Simulation summary

| Formula | Space group | System | experiment | Method | Remark | Result |
|---|---|---|---|---|---|---|
| ordered RbCl0.25Br0.75 | Pm-3m | - | - | PET-MAD-S 1.6 (machine-learned potential) | - | lowest ω_opt(Γ) (< 0 if imaginary) 34.30 cm^-1 |
| PbCdSeTe | P3m1 | at 4.5 GPa | - | vdW-DF3-opt1 | - | atomic volume 29.4 Å^3/atom |
| SnAgCa2 | Fm-3m | - | - | PET-OMAD-S (machine-learned potential) | without LO-TO splitting | highest optical phonon frequency at Γ 183 cm^-1 |
| KO | P63/mmc | - | KO (Cmce): volume = 19.10 Å³/atom (diffraction) | vdW-DF3-opt2 | - | atomic volume 17.3 Å^3/atom |
| AgCuZrMg | F-43m | - | - | PBEsol | - | elastic constant C44 60.60 GPa; νH 0.325; speed of sound (longitudinal, polycrystalline) 4.853 km s⁻¹; transverse wave speed cT in a polycrystalline solid 2.470 km s⁻¹; Debye temperature derived from elastic moduli 319.4 K |
| InIrMn2 | F-43m | - | - | AM05 | not the ground state | N(E) within ~0.2 eV of EF 1.009 states/eV per atom; average Fermi velocity 2.178 10⁵ m/s; spin polarization near the Fermi level -53.36 %; largest atomic spin magnetic moment 3.471 Bohr magnetons |
| SnZr3 | Pmmn | - | - | AM05 | doubtful: it includes the strain energy of another functional's geometry | formation energy per atom -0.39 eV/atom |
| PtRhIrNb | Pmmm | - | - | PBEsol | - | a 3.825 Å; lattice parameter b 3.912 Å; c 3.933 Å; mass per unit volume 16.45 g cm⁻³; nearest-neighbor distance averaged over all atoms 2.736 Å |
| ordered PbSe0.5S0.5 | P4/mmm | - | - | HSE06 | doubtful: it includes the strain energy of another functional's geometry | mixing enthalpy with respect to Fm-3m PbSe and Fm-3m PbS 13.51 meV per atom |
| Zr2HfN | C2 | +1% uniaxial strain along [100] | - | MS-PBEl | - | N(E) within ~0.2 eV of EF 0.521 states/eV per atom; E_strain 0.881 meV per atom; uniaxial normal stress (compression negative) 1.681 GPa |
| TeS2 (tellurium disulfide) | R-3m | +1.2% uniaxial strain along [11-20] | - | rev-vdW-DF2 | without LO-TO splitting | highest optical phonon frequency at Γ 284 cm^-1 |
| Zr2CO | R-3m | +1% uniaxial strain along [0001] | - | HISS+SOC | - | N(E) within ~0.2 eV of EF 0.215 states/eV per atom; average Fermi velocity 7.652 10⁵ m/s; E_strain 1.257 meV per atom; uniaxial normal stress (compression negative) 3.211 GPa |
| Au5Mn | P-62m | at 6 GPa | - | TM | - | N(E) within ~0.2 eV of EF 0.414 states/eV per atom; spin polarization near the Fermi level -30.00 %; largest atomic spin magnetic moment 3.993 Bohr magnetons |
| Rh2ZrHfAs2 | P-4m2 | - | - | PET-OMat-S (machine-learned potential) | - | lowest ω_opt(Γ) (< 0 if imaginary) 119.2 cm^-1 |
| CaZn3Al | I4mm | on the lattice of SrZn3Al | - | PBEsol | - | calculated electronic band gap 0.00 eV |
| ordered Si0.5Ge0.5 | P-6m2 | - | - | rev-vdW-DF2+SOC | - | calculated direct band gap 0.577 eV |